| Crystal | Space group | System | Theory | Remark | Result | measured |
|---|---|---|---|---|---|---|
| zinc-blende boron phosphide | - | Ga_B defect, 1 in every 27 substituted | hybrid DFT (HSE06) | - | calculated widest DOS gap near the Fermi level EF 1.866 eV; calculated highest occupied to lowest unoccupied eigenvalue gap 1.866 eV | undoped BP (adamantine, F-43m): band gap 2.0 eV (300 K) |
| SiC | I-4m2 | B substituting for Si, under +1% of biaxial strain in the (001) plane, 12.5% B | PW91 | - | calculated widest DOS gap near the Fermi level EF 1.056 eV; calculated highest occupied to lowest unoccupied eigenvalue gap 0.000 eV | undoped SiC (8H, P63mc): band gap 2.86 eV (indirect, exciton gap) |
| Rb2PbCl6 | Fm-3m | - | DFT (r2SCAN) | - | calculated widest DOS gap near the Fermi level EF 3.772 eV; calculated highest occupied to lowest unoccupied eigenvalue gap 1.572 eV | - |
| rhombohedral yttria | No. 167 | As_O defect, 1 in every 18 substituted | HSE06@PBE | - | calculated widest DOS gap near the Fermi level EF 2.007 eV; calculated highest occupied to lowest unoccupied eigenvalue gap 1.198 eV; total spin moment per cell 1 μB; largest atomic spin magnetic moment 0.272 μB | undoped Y2O3 (Ia-3): optical gap 5.61 eV (polycrystal, Tauc analysis of the UV absorption edge) |
| monoclinic InGa2AlP4 | No. 8 | Ge_Ga defect (site 2 of 2), doped with 12.5% germanium | optB88-vdW | - | calculated widest DOS gap near the Fermi level EF 0.412 eV; calculated highest occupied to lowest unoccupied eigenvalue gap 0.000 eV | - |
| willemite-II silicon nitride | - | O_N defect, 1 in every 16 substituted | mBJ | - | calculated widest DOS gap near the Fermi level EF 4.789 eV; calculated highest occupied to lowest unoccupied eigenvalue gap 0.000 eV | undoped Si3N4 (amorphous): band gap 5.0 eV (stoichiometric) |
| In2Sc2Cd2O7N | R3m | far pair | DFT (PBE) | - | calculated widest DOS gap near the Fermi level EF 0.347 eV; calculated highest occupied to lowest unoccupied eigenvalue gap 0.000 eV | - |
| trigonal Zn3SSe2 | No. 156 | neutral S_Se defect (site 1 of 2), supercell size: 24 atoms | mBJ | - | calculated widest DOS gap near the Fermi level EF 2.966 eV; calculated highest occupied to lowest unoccupied eigenvalue gap 2.966 eV | - |
| InGaN2 | Cm | - | revTPSS | - | calculated widest DOS gap near the Fermi level EF 0.312 eV; calculated highest occupied to lowest unoccupied eigenvalue gap 0.312 eV | In0.5Ga0.5N (alloy, wurtzite, P63mc): band gap 1.75 eV (film, 295 K, optical absorption) |
| anatase-type stannic oxide | No. 141 | Pd_Sn defect, 1 in every 10 substituted | HSE06@PBE | - | calculated widest DOS gap near the Fermi level EF 2.855 eV; calculated highest occupied to lowest unoccupied eigenvalue gap 2.855 eV | SnO2 (P42/mnm): band gap 3.7 eV (n-type) |
| trigonal InAl3Ga2As6 | No. 156 | C_As defect (site 2 of 6), doped with 16.7% carbon | DFT (PBEsol) | - | calculated widest DOS gap near the Fermi level EF 0.604 eV; calculated highest occupied to lowest unoccupied eigenvalue gap 0.000 eV | - |
| ilmenite-type MnNiO3 | - | - | hybrid DFT (HSE06) | not the ground state | calculated widest DOS gap near the Fermi level EF 2.531 eV; calculated highest occupied to lowest unoccupied eigenvalue gap 2.531 eV; largest atomic spin magnetic moment 3.129 μB | ordered moment 2.2 μB (for Mn, neutron diffraction); MnNiO3 (rhombohedral, R-3): band gap 2.2 eV (nanostructure, UV-visible absorption) |
| trigonal Pb2CdS2Se | No. 164 | - | AM05 | - | calculated widest DOS gap near the Fermi level EF 0.567 eV; calculated highest occupied to lowest unoccupied eigenvalue gap 0.567 eV | - |
| InGaAlAs3 | P1 | - | DFT (r2SCAN) | - | calculated widest DOS gap near the Fermi level EF 0.892 eV; calculated highest occupied to lowest unoccupied eigenvalue gap 0.892 eV | - |
| Ba2NaAgCu2O4 | P-1 | - | DFT (PBE) | - | calculated widest DOS gap near the Fermi level EF 1.539 eV; calculated highest occupied to lowest unoccupied eigenvalue gap 1.539 eV | - |
| stannite Cu2ZnGeSe4 | I-42m | Pb substituting for Cu, 25% Pb | mBJ | - | calculated widest DOS gap near the Fermi level EF 0.532 eV; calculated highest occupied to lowest unoccupied eigenvalue gap 0.000 eV | undoped Cu2ZnGeSe4 (I-4): band gap 1.38 eV (powder, diffuse reflectance) |
| monoclinic GaAlN2 | No. 8 | neutral Al_Ga defect (site 1 of 3), supercell size: 48 atoms | DFT (LDA) | - | calculated widest DOS gap near the Fermi level EF 2.942 eV; calculated highest occupied to lowest unoccupied eigenvalue gap 2.942 eV | - |
| orthorhombic MoCr2Si6 | No. 21 | - | DFT (PBE) | - | calculated widest DOS gap near the Fermi level EF 0.233 eV; calculated highest occupied to lowest unoccupied eigenvalue gap 0.233 eV | - |
| BaNCSCl | P21/m | As substituting for C, 12.5% As | HSE06@PBE | doubtful | calculated widest DOS gap near the Fermi level EF 1.903 eV | - |
| tetragonal Ba2ZrSnO6 | No. 123 | - | HSE06@PBE | - | calculated widest DOS gap near the Fermi level EF 5.244 eV; calculated highest occupied to lowest unoccupied eigenvalue gap 5.244 eV | BaZr0.5Sn0.5O3 (alloy, Pm-3m): band gap 4.2 eV (UV-vis diffuse reflectance at room temperature) |
| rhombohedral Ca2SiCO6 | No. 155 | Mg_Ca defect, 1 in every 8 substituted | HSE06@PBE | - | calculated widest DOS gap near the Fermi level EF 5.755 eV; calculated highest occupied to lowest unoccupied eigenvalue gap 5.755 eV | - |
| monoclinic Al8As7Sb | No. 5 | Pb_Al defect (site 2 of 4), 1 in every 16 substituted | DFT (r2SCAN) | - | calculated widest DOS gap near the Fermi level EF 0.810 eV; calculated highest occupied to lowest unoccupied eigenvalue gap 0.064 eV | - |
| Nowotny–Juza lithium zinc phosphide | - | neutral V_Li defect, supercell size: 24 atoms | DFT (r2SCAN) | - | calculated widest DOS gap near the Fermi level EF 1.624 eV; calculated highest occupied to lowest unoccupied eigenvalue gap 0.000 eV | undoped LiZnP (F-43m): band gap 2.12 eV (95 K) |
| triclinic Ga4Al4As3Sb5 | No. 1 | neutral V_Ga defect (site 2 of 4), supercell size: 32 atoms | r2SCAN+rVV10 | - | calculated widest DOS gap near the Fermi level EF 0.207 eV; calculated highest occupied to lowest unoccupied eigenvalue gap 0.000 eV | - |
| In5AlN6 | P3m1 | neutral Al interstitial, 36-atom cell | DFT (PBEsol) | - | calculated widest DOS gap near the Fermi level EF 0.413 eV; calculated highest occupied to lowest unoccupied eigenvalue gap 0.000 eV | - |
| rhombohedral Li2MgMn3O8 | No. 166 | neutral Li_Mn defect, supercell size: 28 atoms | r2SCANh | - | calculated widest DOS gap near the Fermi level EF 1.128 eV; calculated highest occupied to lowest unoccupied eigenvalue gap 0.482 eV; total spin moment per cell 12 μB; largest atomic spin magnetic moment 2.643 μB | - |
| monoclinic Al3PAs2 | No. 8 | neutral P_i defect, supercell size: 36 atoms | DFT (PBE) | - | calculated widest DOS gap near the Fermi level EF 0.640 eV; calculated highest occupied to lowest unoccupied eigenvalue gap 0.000 eV | - |
| Ruddlesden–Popper Ba3Zr2O7 | - | As_O defect (site 2 of 3), doped with 14.3% arsenic | HSE03 | - | calculated widest DOS gap near the Fermi level EF 1.305 eV; calculated highest occupied to lowest unoccupied eigenvalue gap 0.000 eV | - |
| orthorhombic lead scandium tantalate | No. 38 | neutral Ta_Pb defect, supercell size: 30 atoms | hybrid DFT (HSE06) | - | calculated widest DOS gap near the Fermi level EF 1.597 eV; calculated highest occupied to lowest unoccupied eigenvalue gap 0.472 eV; total spin moment per cell 0.998 μB; largest atomic spin magnetic moment 0.245 μB | - |
| monoclinic LuScSi2O7 | No. 5 | - | PBE0 | - | calculated widest DOS gap near the Fermi level EF 7.503 eV; calculated highest occupied to lowest unoccupied eigenvalue gap 7.503 eV | - |
| orthorhombic W3MoTe8 | No. 25 | - | rev-vdW-DF2 | - | calculated widest DOS gap near the Fermi level EF 0.783 eV; calculated highest occupied to lowest unoccupied eigenvalue gap 0.783 eV | - |
| CdInAlO4 | Imma | - | HSE03 | - | calculated widest DOS gap near the Fermi level EF 2.775 eV; calculated highest occupied to lowest unoccupied eigenvalue gap 2.775 eV | - |